Calculated properties

compound & space group & case & experimental value & method & remark & result \\
\hline
tetragonal FePO$_4$ & #141 & - & - & r2SCAN+U & - & shear modulus μ 81 GPa; Young's modulus of elasticity 211 GPa \\
rhombohedral Li$_2$Mg(CO$_3$)$_2$ & #148 & - & - & r2SCAN meta-GGA & - & heat of formation -2.09 eV atom⁻¹ \\
cubic antiperovskite AgMn$_{3}$N & - & - & volume 12.99 Å³/atom (diffraction) & r2SCAN meta-GGA & - & volume 13.0 Å^3/atom \\
tetragonal Ba$_2$As & #139 & - & volume 38.07 Å³/atom (diffraction) & r2SCAN+rVV10 & - & volume 40.0 Å^3/atom \\
hexagonal V$_3$Te$_2$Se & #194 & - & - & r2SCAN+rVV10 & - & density ρ 6.37 g/cm3; formation energy with respect to competing phases 35 meV/atom; E$_{coh}$ 4.49 eV atom⁻¹ \\
hexagonal MgNi$_4$S$_5$ & #194 & - & - & r2SCAN+rVV10 & - & calculated direct band gap 1.16 eV \\
cubic Be$_3$Zn$_3$P$_4$ (211) & #215 & - & - & r2SCAN meta-GGA & - & surface energy γ 0.05 J/m^2 \\
tetragonal Mn$_2$Ir (001) & #139 & - & - & r2SCAN meta-GGA & - & surface energy γ 1.66 J/m^2 \\
monoclinic Co$_3$ZrO$_5$ & #14 & - & - & r2SCAN+U+rVV10 & - & volume 10.8 Å^3/atom \\
CoGeS4 & P-1 & - & - & r2SCAN+rVV10 & - & total magnetic moment per atom 0.00 μ_B/atom \\
tetragonal Fe1 In1 Mg3 N4 & P$\bar{4}$2m, tetragonal & - & - & r2SCAN meta-GGA & - & total magnetic moment per atom 0.00 μ_B/atom \\
monoclinic Bi$_2$PtO$_6$ & #15 & - & - & r2SCAN+rVV10 & - & calculated band gap E$_g$ 0.00 eV \\
trigonal LiTlS$_2$ & #164 & - & - & HSE06 with spin-orbit coupling & - & calculated band gap E$_g$ 1.52 eV \\
rock-salt TiC & Fm-3m & - & volume 10.13 Å³/atom (diffraction) & r2SCAN meta-GGA & - & volume 10.1 Å^3/atom \\
orthorhombic La$_2$Si$_3$ & #69 & - & - & r2SCAN meta-GGA & - & total magnetic moment per atom 0.00 μ_B/atom \\
1T-GeS$_2$ & #164 & - & GeS2 (orthorhombic, Fdd2): density 3.01 g/cm³ (298 K) & vdW-DF-cx & - & density ρ 3.88 g/cm3; formation energy with respect to competing phases 60 meV/atom \\
trigonal Sr$_5$O$_4$ & #164 & - & - & r2SCAN meta-GGA & - & total magnetic moment per atom 0.00 μ_B/atom \\
trigonal Ge$_2$TeO$_6$ & #162 & - & - & AFQMC on cohesion (with the RPA's size correction) & - & cohesive energy from auxiliary-field quantum Monte Carlo 4.45 eV atom⁻¹; relative correlation contribution to the cohesive energy 55 % \\
Ti2Mn4AlSi & P4/mmm & - & - & r2SCAN meta-GGA & - & heat of formation -0.34 eV atom⁻¹ \\
monoclinic AlSi & #11 & - & - & r2SCAN meta-GGA & - & heat of formation 0.08 eV atom⁻¹ \\
rhombohedral Bi$_3$Th$_4$PaO$_{15}$ & #160 & - & - & r2SCAN meta-GGA & - & heat of formation -3.15 eV atom⁻¹ \\
rhombohedral Bi$_2$Fe$_4$O$_9$ & #167 & - & Bi2Fe4O9 (Pbam): density 6.53 g/cm³ & r2SCAN meta-GGA & - & density ρ 7.13 g/cm3; E$_{coh}$ 4.75 eV atom⁻¹ \\
tetragonal BaNb$_2$Ni & #100 & - & - & r2SCAN meta-GGA & the magnetic order is undecided & largest atom-resolved magnetic moment 0.12 μB; net magnetization 0.00 T; magnitude of the spin polarisation of the Fermi-level density of states 3 % \\
orthorhombic TaFe$_2$B$_4$ & #71 & - & - & r2SCAN meta-GGA & - & density ρ 9.23 g/cm3; formation energy with respect to competing phases 35 meV/atom; E$_{coh}$ 6.43 eV atom⁻¹; density of states at the Fermi energy 0.31 per eV per atom \\
cubic Sn$_4$PoSe$_3$ & #221 & - & - & r2SCAN+rVV10 & - & volume 28.8 Å^3/atom \\
cubic LaNiSb & #216 & - & - & r2SCAN meta-GGA & - & E(ZrBeSi-type) − E(this structure) -33 meV/atom \\
trigonal MgSn$_5$N$_4$ & #164 & - & - & r2SCAN+rVV10 & - & density ρ 6.97 g/cm3; formation energy with respect to competing phases 85 meV/atom; E$_{coh}$ 3.98 eV atom⁻¹; density of states at the Fermi energy 0.24 per eV per atom \\
Li2Ti2VN5 & Cm & - & - & r2SCAN meta-GGA & - & density ρ 4.14 g/cm3; formation energy with respect to competing phases 40 meV/atom; E$_{coh}$ 5.45 eV atom⁻¹ \\
orthorhombic Ce$_2$MnN$_3$ & #71 & - & - & r2SCAN meta-GGA & - & bulk modulus B$_0$ 159 GPa \\
monoclinic TiWN$_3$ & #12 & no spin & - & r2SCAN meta-GGA & - & density ρ 8.22 g/cm3; E$_{coh}$ 6.40 eV atom⁻¹ \\
tetragonal Mn$_2$IrAl & #119 & - & - & r2SCAN meta-GGA & - & formation energy with respect to competing phases -29 meV/atom \\
orthorhombic Zn$_2$SnTe$_4$ & #31 & - & - & G0W0 with spin-orbit coupling & - & calculated band gap E$_g$ 1.08 eV \\